Calculated properties

Formula; Symmetry; Case; Functional; Remark; Result; experiment
Mg2ZnCdTe4; I-4; -; DFT (PBEsol); without LO-TO splitting; highest Γ-point phonon frequency 259 cm⁻¹; -
Na3S2Se2V; Cmm2; -; r2SCAN+D3(BJ)-ATM; -; ε(0) 3.3; -
Al3Mo2Ru; P63/mmc; -; DFT (PBEsol); -; "elastic tensor component C33 360.3 GPa; elastic tensor component C44 104.2 GPa; Poisson's ratio (Voigt–Reuss–Hill average) 0.264; v_L (polycrystal) 6.843 km s⁻¹; transverse sound velocity v_t of the polycrystalline aggregate 3.874 km s⁻¹; Θ_D (elastic) 528.4 K"; -
InAlBAs3; Pmn21; -; DFT (PBEsol); -; "lowest Γ-point phonon frequency excluding acoustic modes (imaginary reported as negative) 44.25 cm⁻¹; lattice thermal conductivity (κ_xx + κ_yy + κ_zz)/3 at 300 K 13.44 W/(m K); average lattice thermal conductivity of the isotopically pure crystal at 300 K 13.52 W/(m K)"; -
MgTiO3; C2/m; -; DFT (r2SCAN); -; calculated band gap E_g 3.96 eV; MgTiO3 (R-3): band gap = 3.7 eV (298 K)
Cd5Se3Te3Zn; P3m1; -; hybrid DFT (HSE06); -; "calculated E_g^dir 1.113 eV; hole effective mass (harmonic mean over directions) 0.300 m_0"; -
CN6Si2Y2; Immm; -; DFT (PBEsol); -; average electron effective mass 0.80 m_0; -
CaClO; C2/m; -; revTPSS; -; calculated band gap E_g 3.84 eV; -
GaSnTi4; P-6m2; (11-20) in-plane biaxial strain of -1.5%; PET-OMAD-S (machine-learned potential); -; volume 16.4 A^3/atom; -
CdMg2O3; P-3m1; -; DFT (r2SCAN); without LO-TO splitting; highest Γ-point phonon frequency 603 cm⁻¹; -
CdLa2Si; Fm-3m; -; DFT (r2SCAN); -; formation energy -0.47 eV/atom; -
LiNaSe2; P-6m2; -; SevenNet-l3i5 (machine-learned potential); without LO-TO splitting; highest Γ-point phonon frequency 256 cm⁻¹; -
AlAs2B2P; Imm2; uniaxially strained by -1% along [010]; DFT (PBEsol); -; "lattice constant a 3.509 Å; b lattice parameter 10.42 Å; c-axis length 5.109 Å; density 4.077 g/cm^3; avg. NN distance r_NN 2.062 Å; minimum first-shell distance around Al 2.312 Å"; -
MgTe2Zn; P-4m2; (001) in-plane biaxial strain of -2.25%; DFT (r2SCAN); -; "lowest Γ-point phonon frequency excluding acoustic modes (imaginary reported as negative) 42.49 cm⁻¹; mean high-frequency relative permittivity 6.250; mean long-wavelength refractive index 2.500; birefringence Δn (n_e − n_o) -0.015"; -
BHfInTi2; P4/mmm; -; HISS; -; volume 16.9 A^3/atom; -
sodium bismuth tetrafluoride; I41/amd; -; DFT (r2SCAN); without LO-TO splitting; highest Γ-point phonon frequency 440 cm⁻¹; -
AgAuIn2; Amm2; -; DFT (r2SCAN); doubtful; average v_F 11.71 10⁵ m/s; -
Al3AsNP; P3m1; -; DFT (PBEsol); -; formation energy -0.48 eV/atom; -
CuGaRhTi; F-43m; (111) in-plane biaxial strain of +1.2%; rMS-RPBEl; -; "density of states within about 0.2 eV of the Fermi energy 0.751 states/eV per atom; average v_F 3.089 10⁵ m/s; energy difference ΔE with respect to the unstrained lattice 3.188 meV atom⁻¹; average in-plane stress (tensile positive) 3.350 GPa"; -
SrMoO4; P21/m; -; PET-OMAD-S (machine-learned potential); -; volume 15.2 A^3/atom; SrMoO4 (I41/a): volume = 14.64 Å³/atom (298 K, diffraction)
BaSnO3; R-3c; -; DFT (r2SCAN); -; max. Γ phonon freq. (computed cell) 754.0 cm⁻¹; -
Br2Cl4Rb2Sn; I4/mmm; -; GAM; doubtful; hole effective mass (harmonic mean over directions) 1.470 m_0; -
TiMoS4; R3m; -1.6% uniaxial strain along [1-100]; r2SCAN+D3(BJ); -; average lateral strain 0.378 %; -
Ga4LuTi2; I4/mmm; [001] axis strained by +3.6%, remaining dimensions unchanged; DFT-LDA; -; density of states within about 0.2 eV of the Fermi energy 0.884 states/eV per atom; -